Zr3PAs (Cmcm, No. 63) by PET-OMat-S (machine-learned potential) => cell volume per atom 20.3 Å^3/atom
Sr2ZrSnO6 (P2_1/c, No. 14) by rigid-ion Morse (force field) => cell volume per atom 13.7 Å^3/atom
Sr2SnO4 (distrontium stannate) (Fddd, No. 70) by r²SCAN => cell volume per atom 17.7 Å^3/atom
Cr3Si-type trimolybdenum silicide by WC => cell volume per atom 14.5 Å^3/atom [observed: volume = 14.64 Å³/atom (diffraction)]
FeCoNi3 (Cm, No. 8) by PBEsol => cell volume per atom 10.6 Å^3/atom
ordered SrPbSTe0.75Se0.25 (R3m, No. 160) by HSE06 => cell volume per atom 30.9 Å^3/atom
laurionite-type BaHOCl by PET-OMAD-S (machine-learned potential) (remark: doubtful: this method may have relaxed the cell to another structure than the given one) => cell volume per atom 17.4 Å^3/atom
LaAuO (R-3m, No. 166) by r2SCAN+D3(BJ)-ATM => cell volume per atom 21.0 Å^3/atom
WAs (Cmcm, No. 63) by PET-OMAD-S (machine-learned potential) => cell volume per atom 15.7 Å^3/atom
ZrZn3 (P6_3/mmc, No. 194) by PBEsol => cell volume per atom 15.7 Å^3/atom
ordered PtI0.5BrCl1.5 (Cc, No. 9) by PET-OMat-S+D3(BJ) (machine-learned potential) => cell volume per atom 26.6 Å^3/atom
Hf3Ga3Al4Tl2 (F222, No. 22) by SevenNet-0 (machine-learned potential) => cell volume per atom 18.8 Å^3/atom
Rh6Ni5 (P-1) by MACE-MPA-0 (machine-learned potential) => cell volume per atom 12.9 Å^3/atom
Pb3Cu2In2 (P2/m) by PET-OMat-S (machine-learned potential) => cell volume per atom 25.0 Å^3/atom
VCo5 (Cmmm, No. 65) by MACE-MPA-0 (machine-learned potential) => cell volume per atom 11.0 Å^3/atom
Cs2RbNbOF5 (I4mm, No. 107) by r²SCAN => cell volume per atom 20.8 Å^3/atom
Nb2Ir2GaSb (I-42d, No. 122) by HSE06 => cell volume per atom 18.7 Å^3/atom
Cu4Ge2SeS5 (P1) by SevenNet-0+D3(BJ) (machine-learned potential) => cell volume per atom 18.5 Å^3/atom
MgSn2Pb2Se5 (Cm, No. 8) by HSE06 => cell volume per atom 27.0 Å^3/atom
angelellite (Fe4As2O11) by r²SCAN (remark: not the ground state) => cell volume per atom 11.3 Å^3/atom [observed: volume = 11.08 Å³/atom (diffraction)]
Ni4Cu3Zn (I4/mmm) by PBEsol => cell volume per atom 11.0 Å^3/atom
LiLuSe2 (R-3m) by PET-MAD-S 1.6 (machine-learned potential) => cell volume per atom 22.0 Å^3/atom
Bi5SbSe2Te7 (Cm, No. 8) by PET-OMat-S+D3(BJ) (machine-learned potential) => cell volume per atom 32.1 Å^3/atom
tetragonal rutile vanadium(IV) oxide by PET-OMat-S (machine-learned potential) (remark: doubtful: it relaxed to a cell whose proportions differ from the given one's by over 8%) => cell volume per atom 10.3 Å^3/atom [observed: volume = 9.77 Å³/atom (diffraction)]
cubic caesium lead bromide (Pm-3m, No. 221) by PBEsol => cell volume per atom 40.5 Å^3/atom [observed: volume = 40.45 Å³/atom (diffraction)]
Pd5Ag2Cu2Sn3 (Imm2) by PET-MAD-S 1.6 (machine-learned potential) => cell volume per atom 16.3 Å^3/atom
SrCdH4F8 (F222, No. 22) by r²SCAN => cell volume per atom 11.3 Å^3/atom
ordered FeIrMnAl0.5Ga0.5 (P-4m2, No. 115) by PBEsol => cell volume per atom 12.9 Å^3/atom
CaMg5Ga2 (Immm, No. 71) by PBEsol => cell volume per atom 22.6 Å^3/atom
NaCu3Hg2Ge2S8 (C2, No. 5) by PBEsol => cell volume per atom 20.6 Å^3/atom
KNO2 (potassium nitrite) (P2_1/c, No. 14) by HSE06 => cell volume per atom 18.7 Å^3/atom [observed: KNO2 (Cm): volume = 18.41 Å³/atom (diffraction)]
Zr2TiNbN4 (P4mm, No. 99) by r²SCAN => cell volume per atom 11.2 Å^3/atom